Computed values

DFT-PBEsol predicts that In3GaPAs3 (Pmm2) (+1.5% uniaxial strain along [100]) has a volume of 26 Å³/atom.
PET-OMat-S (machine-learned potential) gives MnFe6Pt2Co (P4mm) a bulk modulus of 178 GPa.
MACE-MPA-0+D3(BJ) (machine-learned potential) predicts that lutetium disilicate (P2_1/m) has a volume of 12 Å³/atom. Measurements on Lu2Si2O7 (C2/m) find a volume of 12.51 Å³/atom (293 K, diffraction).
r²SCAN+rVV10 predicts that L12 NiFe3 (Pm-3m) has a density of states within about 0.2 eV of the Fermi level of 0.925 states/eV per atom, a spin polarisation near the Fermi level of -76.30 % and a largest spin moment on one atom of 2.669 μB.
r²SCAN+D3(BJ) gives TiHf2S3Se3 (Cm) (+0.75% equibiaxial strain in (001)) a volume of 23 Å³/atom.
CHGNet 0.3.0 (machine-learned potential) gives Pb2STe (P4/nmm) (under 3 GPa pressure) a volume of 29 Å³/atom.
DFT-r2SCAN predicts that AlGa5P4As2 (Cm) has a computed band gap of 1.8 eV.
DFT-PBEsol gives lithium hydride (Fm-3m) (+2% equibiaxial strain in (001)) a density of 0.808 g/cm³, a mean distance to the nearest neighbour of 1.981 Å, a shortest distance from Li to its first shell of neighbours of 1.981 Å, a longest distance from Li to its first shell of neighbours of 2.030 Å and a strain normal to the (001) plane of -0.472 %. When unstrained LiH (Fm-3m) is measured, the density is 0.778 g/cm³ (single crystal, 298 K, 7Li isotope).
rSCAN predicts that GaInN2 (P-4m2) (shear strain of +3.6% between the [110] and [001] directions) has a computed band gap of 0.7 eV. Measurements on In0.5Ga0.5N (alloy, wurtzite, P63mc) find a band gap of 1.75 eV (film, 295 K, optical absorption).
PBE+D3(BJ) gives 2H-tin(IV) sulfide (-1.2% equibiaxial strain in (0001)) a strain normal to the (0001) plane of 1.016 %.
DFT-PBEsol gives HgZnS2 (P-4m2) (uniaxial [100] strain of +1.5%, laterally clamped) (remark: without LO-TO splitting) a top optical phonon of 292 cm-1.
MACE-MPA-0+D3(BJ) (machine-learned potential) gives BAl2As2Sb (Cm) a volume of 21 Å³/atom.
PBE+D3 predicts that In2AsSb (P3m1) has a lowest optical phonon at the zone centre (negative if imaginary) of 32.66 cm⁻¹.
DFT-PBE gives InGe2SbTe5 (P3m1) (remark: doubtful: it includes the strain energy of another functional's geometry) an energy of formation of -0.1 eV/atom.
WC predicts that ZnCdS2 (P-4m2) has an energy relative to the P3m1 structure of -15.85 meV/atom.
DFT-PBEsol predicts that PbSi5 (C2/m) has a shortest distance from Pb to its first shell of neighbours of 2.602 Å and a longest distance from Pb to its first shell of neighbours of 2.644 Å.
DFT-r2SCAN gives CsCl-type ruthenium monosilicide (remark: doubtful) a density of states within about 0.2 eV of the Fermi level of 0.108 states/eV per atom.
DFT-HSE06 predicts that a two-dimensional crystal of bismuth triselenide (under an in-plane biaxial strain of +3%) has a computed band gap of 1.2 eV.
MACE-MPA-0 (machine-learned potential) predicts that Hf2ZrSi2Ge (Cmmm) (under 15 GPa pressure) has a volume of 16 Å³/atom.
MACE-MPA-0+D3(BJ) (machine-learned potential) predicts that Al3B5N8 (Amm2) (remark: without LO-TO splitting) has a top optical phonon of 1230 cm-1.
DFT-r2SCAN gives TiTa2NbC4 (C2/m) a shortest distance from C to its first shell of neighbours of 2.192 Å and a longest distance from C to its first shell of neighbours of 2.249 Å.
LAK predicts that Au2MnLi (Fm-3m) (under 2 GPa pressure) has a net moment of 1.1 μB/atom.
PBEsol+U predicts that hafnium orthosilicate (P-3m1) has a computed band gap of 4.3 eV. Measurements on HfSiO4 (amorphous) find a band gap of 6.0 eV.
DFT-PBE gives baddeleyite (zirconium oxide) (-0.75% equibiaxial strain in (001)) a lattice constant a of 5.152 Å, a lattice constant b of 5.206 Å, a lattice constant c of 5.413 Å, a density of 5.712 g/cm³, a mean distance to the nearest neighbour of 2.084 Å and a shortest distance from Zr to its first shell of neighbours of 2.046 Å. Experimentally, ZrO2 (monoclinic (baddeleyite), P21/c) has a = 5.145, b = 5.208 Å (on the paper's own axes). Experimentally, unstrained ZrO2 (baddeleyite, P21/c) has a density of 5.89 g/cm³.